Computed values

Crystal  Symmetry  Case  Method  Remark  ΔHf [eV/atom]  experiment
Ge5SiN8  I-4  -  PBE+D3  doubtful: it includes the strain energy of another functional's geometry  -0.29  -
GaO3Y  R-3c, #167  -  PBE  -  -2.65  -
BaCo3O6Sr2  C2, #5  -  LDA  -  -1.93  -
HfTi3Si8  C222  -  PET-OMat-S (machine-learned potential)  -  -0.52  -
ZrPtSi2  Pmma  -  LDA  -  -0.74  -
MgSiO3 (magnesium metasilicate)  C2/m, #12  -  r2SCAN+D3(BJ)  doubtful: it includes the strain energy of another functional's geometry  -2.92  MgSiO3 (enstatite, Pbca): formation enthalpy = -1545.6 kJ/mol (298 K, assessed for consistency with phase equilibria)
CdZnSnGeO6  R3  -  PBE  -  -1.44  -
AlInO3  R3, #146  -  r2SCAN  -  -2.43  -
TiCrBr2Cl4  -  sheet  PET-OMat-S (machine-learned potential)  -  -1.44  -
SnPbSi4C5Ge  Cm  -  LDA  -  0.51  -
NbS2Se2W  Pmm2, #25  -  PBE+D3(BJ)  -  -0.88  -
Bi2S3 (bismuth sulfide)  R-3m, #166  -  r2SCAN+D4  doubtful: it includes the strain energy of another functional's geometry  -0.47  Bi2S3 (Pnma): formation enthalpy = -143.1 kJ/mol, or -0.2966 eV/atom (298 K, tabulated standard enthalpy of formation)